Calculated properties

Fr2NaCmCl6 in Fm-3m was studied in r2SCAN+rVV10, where its mean atomic volume equals 31.5 Å3/atom.
Li3Ce2PaSe6 in C2/m was studied in r2SCAN, where its mean atomic volume equals 25.1 Å3/atom.
Within r2SCAN+rVV10, Cs6SnCl8 in R-3 is found to have a mean atomic volume of 37.5 Å3/atom.
Within r2SCAN, Al3La5Ca in P63/mcm is found to have a mean atomic volume of 30.4 Å3/atom.
ZnPtTa in P-62m was studied in r2SCAN, where its mean atomic volume equals 15.4 Å3/atom.
C15 Ir2Nd was studied in r2SCAN, where its mean atomic volume equals 18.6 Å3/atom. In the lab, it shows a volume of 18.33 Å³/atom (diffraction).
Within r2SCAN, TiVB2 in Amm2 is found to have a mean atomic volume of 9.7 Å3/atom.
SnZrAu2 in P4/mmm was studied in r2SCAN, where its mean atomic volume equals 19.7 Å3/atom.
PtRhB in Fdd2 was studied in r2SCAN, where its mean atomic volume equals 12.2 Å3/atom.
AlMn2Zr3 in P4/mmm was studied in r2SCAN, where its mean atomic volume equals 19.0 Å3/atom.
RbPHS3 in C2/m was studied in r2SCAN, where its mean atomic volume equals 23.8 Å3/atom.
Au3AgCa4 in I4/mmm was studied in r2SCAN, where its mean atomic volume equals 23.7 Å3/atom.
Within r2SCAN, TaNb2Mn in P4/mmm is found to have a mean atomic volume of 16.8 Å3/atom.
Rh2ZrMg2 in Cmmm was studied in r2SCAN, where its mean atomic volume equals 18.6 Å3/atom.
HgFr2Po2 in C2/m was studied in r2SCAN+rVV10, where its mean atomic volume equals 51.4 Å3/atom.
SnIrTa in F-43m was studied in r2SCAN, where its mean atomic volume equals 19.8 Å3/atom.
Within r2SCAN, Cu2Y2P3 in C2/m is found to have a mean atomic volume of 17.9 Å3/atom.
KTlSnBr6 in P-31c was studied in r2SCAN+rVV10, where its mean atomic volume equals 36.3 Å3/atom.
HfGaAcO5 in C2/c was studied in r2SCAN, where its mean atomic volume equals 14.4 Å3/atom.
Within r2SCAN+rVV10, FrCm2Cl8 in Cmmm is found to have a mean atomic volume of 28.2 Å3/atom.
Zn4Pd4Ca3 in Immm was studied in r2SCAN, where its mean atomic volume equals 20.1 Å3/atom.
Within r2SCAN, MnSbS2 in P2/c is found to have a mean atomic volume of 21.0 Å3/atom.
Ba2CmTaO6 in R-3 was studied in r2SCAN, where its mean atomic volume equals 15.7 Å3/atom.
Within r2SCAN, Mo4V3Ti4 in C2/m is found to have a mean atomic volume of 15.4 Å3/atom.
Ba2PrUO6 in I4/m was studied in r2SCAN+U, where its mean atomic volume equals 17.5 Å3/atom.
InCu2Y2 in P4/mbm was studied in r2SCAN, where its mean atomic volume equals 21.1 Å3/atom.
Within r2SCAN, ZnGa6Sn in P4/mmm is found to have a mean atomic volume of 18.8 Å3/atom.
GdKPo2 in R-3m was studied in r2SCAN+rVV10, where its mean atomic volume equals 37.9 Å3/atom.
Within r2SCAN+rVV10, TmDy2Cs3Se6 in C2/m is found to have a mean atomic volume of 31.5 Å3/atom.
Within r2SCAN, In2Zn2Mg2Ca in R-3m is found to have a mean atomic volume of 22.9 Å3/atom.
Within r2SCAN, CrCuBaS3 in P21/m is found to have a mean atomic volume of 20.5 Å3/atom.
GdSeO3Br in Pnma was studied in r2SCAN, where its mean atomic volume equals 20.1 Å3/atom.